PBE+D3(BJ) gives Li2CuHgSb2 (No. 156) (4/4 SL) a calculated electronic band gap of 0.00 eV.
Experiment gives Ga0.5In0.5Sb (alloy, F-43m) a band gap of 0.43 eV. AM05 predicts that CuAu-ordered InGaSb2 (P-4m2) (1 + 1 superlattice) has a calculated electronic band gap of 0.00 eV.
HSE06 gives an ultrathin sheet of GeC (double layer, interlayer rotation 180°, C–C eclipsed across the interface) a calculated electronic band gap of 2.38 eV.
r2SCAN+D3(BJ) gives an ultrathin sheet of GaS (parallel-stacked bilayer, S on top of Ga) a calculated electronic band gap of 2.39 eV.
HSE06@PBE predicts that KLiNb2O6 (No. 146) has a calculated electronic band gap of 4.60 eV.
In the lab, WMoSe2S2 (alloy, P63/mmc) shows an optical gap of 1.74 eV (nanostructure, UV-Vis absorbance). GFN1-xTB (tight binding) gives WMoSe2S2 (No. 187) (4/4 SL) a calculated electronic band gap of 0.52 eV.
LDA (VWN) gives an ultrathin sheet of GaSe (2L, parallel orientation, Se eclipsing Se) a calculated electronic band gap of 1.55 eV.
r2SCAN gives SnGe3Te4 (No. 8) a calculated electronic band gap of 0.60 eV.
Experimentally, GaInO3 (β-Ga2O3 type, C2/m) has a band gap of 3.3 eV (approximate). HSEsol gives GaInO3 II a calculated electronic band gap of 3.14 eV.
Experimentally, PbSe0.5Te0.5 (alloy, Fm-3m) has a band gap of 0.3 eV (300 K, optical gap). PBEsol predicts that Pb2SeTe (No. 166) has a calculated electronic band gap of 0.41 eV.
GW (G0W0@PBE) predicts that La2AlGaO6 (P4/mmm) (1 + 1 superlattice) has a calculated electronic band gap of 4.72 eV.
HSE06@PBE predicts that Mg2Zn2SSe2Te (No. 42) (1/1 SL) has a calculated electronic band gap of 2.54 eV.
PW91 gives CoNiCu2Al4 (No. 123) (1/1 SL) a calculated electronic band gap of 0.00 eV.
Experiment gives HgSe (F-43m) a band gap of 0.0 eV (zero-gap material). PBE predicts that wurtzite HgSe has a calculated electronic band gap of 0.00 eV.
LDA predicts that a sheet of InPN2 (two layers, parallel, N over In) has a calculated electronic band gap of 0.00 eV.
PBEsol gives AgPt (P4/mmm) (1 + 1 superlattice) a calculated electronic band gap of 0.00 eV.